Calculated properties

GGA-PBE run on TaTe2 in P63/mmc, no. 194 finished: calculated electronic band gap = 0.00 eV [experimental value: TaTe2 (C2/m): band gap 0 eV (metallic, no gap)]
HSE06@PBE run on (11-20) Mg2Cd2Se3Te surface in P3m1, no. 156, 11.0 Å thick layer finished: calculated electronic band gap = 2.43 eV